Within GGA-PBEsol, SrCuGa3 in I4mm is found to have a C33 of 106.5 GPa, a C44 of 43.71 GPa, a Drude plasma energy ħω_p averaged over directions of 6.158 eV, an unscreened plasma energy in the basal plane of 6.412 eV, a Drude plasma frequency for light polarized along c of 5.614 eV and a direction-averaged ρλ of 11.76 10⁻¹⁶ Ω m².
2H-MoTe2 in P63/mmc (+1.5% shear strain between [1-100] and [0001]) was studied in MVS, where its theoretical minimum vertical band gap equals 1.111 eV. As measured, unstrained MoTe2 (P63/mmc) has a smallest direct gap of 1.06 eV (spectroscopic ellipsometry).